Crystal	Symmetry	Case	Method	Remark	Result	experiment
ScIrRuB2	I-4m2	-	HSE06	-	formation enthalpy -0.71 eV per atom	-
IrCo3	P-6m2	-	PBEsol	not the ground state; doubtful: the average over energy may be far from the value at the Fermi level itself, and can even change the other way	DOS near EF (about ±0.2 eV) 1.236 states/eV per atom	-
SnGe3Te4	Pmmm	-	MACE-MPA-0 (machine-learned potential)	without LO-TO splitting	maximum zone-center phonon frequency (no LO-TO splitting) 142 cm⁻¹	-
W2MoSe6	P-6m2	at 2 GPa	rev-vdW-DF2	-	effective mass of electrons 0.51 m0	-
MnGe	P6/mmm	AFM, alternating (0001) planes	AM05	-	net magnetization 0.00 μB/atom	MnGe (B20, P213): saturation moment per atom 0.95 μB (in a saturating field, 5 K, approximate; field-induced technical saturation above about 13 T, helimagnet, magnetization curves)
Mn2Cu9Sb	P4/mmm	under an applied pressure of 1.5 GPa	r²SCAN	-	net magnetization 0.75 μB/atom	-
CdSb2	P-3m1	-	r²SCAN	-	formation enthalpy 0.05 eV per atom	-
SrCd2YTe4	Imma	Imma order with 46% unlike pairs	MACE-MPA-0 (machine-learned potential)	-	atomic volume 32.9 Å³ per atom	-
RuCoNi2Si8	R-3m	-	MACE-MPA-0 (machine-learned potential)	-	atomic volume 13.7 Å³ per atom	-
Pb4SnSeTe4	I4/mmm	-	SCAN+rVV10	-	formation enthalpy -0.35 eV per atom	-
La2Y2In2O	I4/mmm	-	PBEsol	doubtful: the average over energy may be far from the value at the Fermi level itself, and can even change the other way	DOS near EF (about ±0.2 eV) 0.695 states/eV per atom	-
Rb2K2CdBi2	R-3m	biaxially strained by +2% in the (10-10) plane, cell otherwise fixed	r²SCAN	doubtful	direction-averaged hole mass mh (harmonic mean) 1.328 m0	-
C12H12CrO6	R3	under an applied pressure of 1.5 GPa	r2SCAN+D3(BJ)	without LO-TO splitting	maximum zone-center phonon frequency (no LO-TO splitting) 3297 cm⁻¹	-
In7AlAs2Sb6	Pm	-	r²SCAN	-	formation enthalpy -0.27 eV per atom	-
Ba4ZnCuF12	C2/m	-	r²SCAN	-	largest single-site spin moment (m_max) 0.770 μ_B	-
TiNi2Pt	P4/mmm	(001)-plane biaxial strain: +3%	optB88-vdW	doubtful: the average over energy may be far from the value at the Fermi level itself, and can even change the other way	DOS near EF (about ±0.2 eV) 0.636 states/eV per atom	-
CdCN2	I-42d	-	PBEsol	without LO-TO splitting	maximum zone-center phonon frequency (no LO-TO splitting) 2086 cm⁻¹	-
β-BeO	-	(100)-plane biaxial strain: +1%	HSE06	-	strong-absorption onset (α = 10 μm⁻¹) 9.740 eV; power reflection coefficient at 589 nm 5.708 %; index of refraction at 589 nm 1.628; k (589 nm) 0.000; index of refraction at 193 nm 1.724; k (193 nm) 0.000	unstrained BeO (hexagonal, P63mc): refractive index 1.72 (at 589 nm)
orthorhombic ZnGeN2	Pna21	+0.75% uniaxial strain along [100]	HSE06	-	theoretical energy gap 3.26 eV	unstrained ZnGeN2 (Pna21): band gap 3.3 eV (approximate value)
In3B2P5	P4/mmm	-	PBEsol	-	formation enthalpy 0.45 eV per atom	-
Hf2CrMn3	R-3m	+2.4% biaxial strain in the (10-10) plane, other dimensions held	PET-OMat-S (machine-learned potential)	-	elastic strain energy 19.26 meV atom⁻¹; mean in-plane normal stress in the tension-positive convention 8.666 GPa	-
Y2HfCu6	P6/mmm	-	MN15-L	-	DOS near EF (about ±0.2 eV) 0.716 states/eV per atom	-
Ir4HgAl3	P4/mmm	constrained to the Ir4HgGa3 lattice	r²SCAN	-	average nearest-neighbor distance 2.640 angstrom; average distance from the Al site to its first coordination shell 2.745 angstrom	-
In2Cu3SnSb3	Cm	-	PBEsol	-	DOS near EF (about ±0.2 eV) 0.447 states/eV per atom	-
Rb2MnFeC6N6	Fm-3m	-	LDA	-	net magnetization 0.31 μB/atom	-
C20H16Br4FeS8Se8	P-1	-0.5% uniaxial strain along [010]	HSE06+D3(BJ)	-	net magnetization 0.09 μB/atom	-
Nb	Im-3m	uniaxial [001] strain of -3%	ADP (force field)	-	atomic volume 17.5 Å³ per atom	unstrained Nb (Im-3m): volume 18.07 Å³/atom (diffraction)
Sr3MgFe2O9	P-3m1	(0001)-plane biaxial strain: -4.5%	LAK	-	theoretical energy gap 0.68 eV	-
Y2ScInN4	Pmm2	-	TASK	doubtful	direction-averaged hole mass mh (harmonic mean) 0.465 m0	-
Co4NiAl3	P4mm	+2.25% shear strain between [001] and [100]	r²SCAN	-	DOS near EF (about ±0.2 eV) 0.468 states/eV per atom; spin polarization near the Fermi level -26.30 %; largest single-site spin moment (m_max) 2.038 μ_B	-
CuSn2Sb3	Cc	under an applied pressure of 4 GPa	PBEsol	-	theoretical energy gap 0.00 eV	-
Pb5CdSe3Te3	P3m1	-	PBEsol	-	atomic volume 29.5 Å³ per atom	-